Calculated properties

AgGaSe2 (P-4m2) by PET-MAD-S 1.6 (machine-learned potential) -> volume 24.8 Å³/atom [experiment: AgGaSe2 (I-42d): volume = 24.42 Å³/atom (diffraction)]
C15 TaV2 by HISS -> lowest zone-centre optic mode frequency (negative when imaginary) -116.1 cm^-1